According to vdW-DF-cx, rhombohedral RbCl3 (space group R-3m) (on the lattice of KCl3) has a computed band gap of 2.32 eV.
At the HSE06 level, Fe5CoRh2 (space group I4/mmm) (-0.75% biaxial strain in the (001) plane) shows a computed band gap of 0.00 eV.
At the DD-RSH-CAM level, tetragonal TiGeO4 (space group I-4) (+1.5% biaxial strain in the (001) plane) shows a computed band gap of 9.42 eV.
At the r²SCAN level, N-Nb2O5 (space group C2/m) (-2.4% biaxial strain in the (001) plane) (remark: doubtful: the cell isn't fully relaxed) shows a computed band gap of 2.35 eV. In experiments on unstrained Nb2O5 (phase not stated), the band gap is 3.4 eV (approximate).
According to GGA-PBEsol, rhombohedral NaBiS2 (sodium bismuth sulfide) (space group R-3m) (started as R-3m) has a computed band gap of 1.39 eV. When NaBiS2 (alloy, Fm-3m) is measured, the band gap is 1.4 eV (nanostructure, optical absorption).
At the HSE06 level, orthorhombic V2IrRh (space group Cmmm) (+5.4% shear strain between [100] and [001]) shows a computed band gap of 0.00 eV.
According to QSGW, hexagonal Na2SeS (space group P63mc) has a computed band gap of 3.42 eV.
According to r2SCAN+D3(BJ), rhombohedral LaClAt2 (space group R3m) (+2% biaxial strain in the (0001) plane) has a computed band gap of 2.20 eV.
According to mBEEF, V2Sn (space group I4/mmm) has a computed band gap of 0.00 eV.
According to HSE06, orthorhombic NbCo (space group Pmma) has a computed band gap of 0.00 eV.
At the HSE06 level, IrNiAg3Pt2 (space group Cm) shows a computed band gap of 0.00 eV.
At the optB88-vdW level, monoclinic C4H8N2O3 (space group P21) (at 1 GPa) shows a computed band gap of 4.32 eV. Experimentally, C4H8N2O3 (P21) at ambient pressure has an optical gap of 4.95 eV (powder, 300 K, optical absorption onset).